First-principles data

| crystal | space group | system | theory | volume per atom [Å^3/atom] | lab value |
|---|---|---|---|---|---|
| β-tridymite-type beryllium fluoride | - | - | DFT-PBE | 15.6 | BeF2 (P6222): volume 12.43 Å³/atom (diffraction) |
| ThCoP (thorium cobalt phosphide) | P63/mmc | NM calculation | DFT-r2SCAN | 18.0 | - |